Computed values

At the WC level, orthorhombic SrTaNO2 in Pmc21 (uniaxially strained by +2% along [010]) shows an orientationally averaged effective hole mass (harmonic average) of 0.700 m_0.
At the GGA-PBEsol level, Chevrel-phase Mo3S4 (under 3 GPa) shows a volume of 18.0 A^3/atom. Experiment gives Mo3S4 (R-3) at ambient pressure a volume of 18.99 Å³/atom (diffraction).
At the Stillinger-Weber (force field) level, trigonal CdHgSTe in P3m1 (+1.5% (11-20) biaxial strain) shows a strain energy per atom of 3.368 meV/atom and a half-trace of the in-plane stress tensor (compression negative) of 1.226 GPa.
According to OFR2, Ir7Sn in Fm-3m (remark: doubtful: it includes the strain energy of another functional's geometry) has a heat of formation of 0.02 eV/atom.
At the vdW-DF2 level, A15 Nb3Si in Pm-3n (-1.2% (111) biaxial strain) shows a reflectance (589 nm) of 58.45 %, a real part of the complex refractive index at 589 nm of 3.797, an Im(ñ) at 589 nm of 3.679, a real part of the complex refractive index at 193 nm of 1.881 and an Im(ñ) at 193 nm of 2.683.
According to r²SCAN, cubic NbPt2 in Fd-3m has a heat of formation of -0.32 eV/atom.
According to r²SCAN, orthorhombic PbZrSe3 in Pnma has an electron effective mass m* of 0.74 m_0.
At the TASK level, beta-PbO in Pbcm shows a 50th-percentile optical transition energy of 6.782 eV.
At the HSE06+D3(BJ) level, C8H9NSe in P-1 (at 1.5 GPa) (remark: without LO-TO splitting) shows a highest Γ-point phonon frequency of 3277 cm-1.
According to BEEF-vdW, monoclinic Sb3GaPAs3 in Cm has a computed electronic band gap of 0.00 eV.
At the GGA-PBEsol level, Ag3CrH6 in C2/m (remark: doubtful) shows a lowest q = 0 optical phonon frequency ν_opt (minus sign if imaginary) of -135.1 cm-1.
According to LDA, tetragonal MgPd5AlGa in I4mm has a D(E) averaged from about 0.2 eV below to about 0.2 eV above EF of 0.352 states/eV per atom.
According to r²SCAN, cubic Ru2FeAl in Fm-3m (remark: not the ground state) has a S-wave velocity of the polycrystalline material of 3.813 km s⁻¹ and a θD from elastic constants of 535.7 K.
At the GGA-PBEsol level, tetragonal Mg4Sc5Ni in P4/mmm (uniaxially strained by +1% along [001]) shows a computed electronic band gap of 0.00 eV.
According to LDA, cubic Nb6FePd in Pm-3 has a D(E) averaged from about 0.2 eV below to about 0.2 eV above EF of 0.846 states/eV per atom.
According to r²SCAN+D3(BJ), trigonal Mo3S2Te4 in P3m1 has a lattice parameter a of 3.401 Å, a length of lattice vector c of 20.94 Å, a density of 6.827 g/cc, an average nearest-neighbour interatomic distance of 2.619 Å, a shortest center-to-vertex distance in the Te coordination polyhedron of 2.697 Å and a distance from tellurium to the furthest atom in its first coordination sphere of 2.697 Å.